DFT results

| compound | space group | system | theory | result | measured |
|---|---|---|---|---|---|
| fcc silver | - | - | PBEsol+SOC | average Fermi velocity 14.12 10⁵ m/s | - |
| chalcopyrite CuInS2 | I-42d | - | PET-OMAD-S (machine-learned potential) | atomic volume 20.8 Å^3/atom | volume 21.04 Å³/atom (diffraction) |
| LaRh2Ge2 | I4/mmm | - | PBE | N(E) within ~0.2 eV of EF 0.575 states/eV per atom | - |
| cubic cadmium telluride | - | -3% [111] uniaxial strain, lateral dimensions fixed | PBEsol | computed band gap 0.63 eV | unstrained CdTe (F-43m): band gap 1.5 eV (bulk) |